rock salt PbSe (#225) by SevenNet-0 (machine-learned potential) → volume 30.1 Å³ per atom; vs experimental value: volume = 28.71 Å³/atom (diffraction)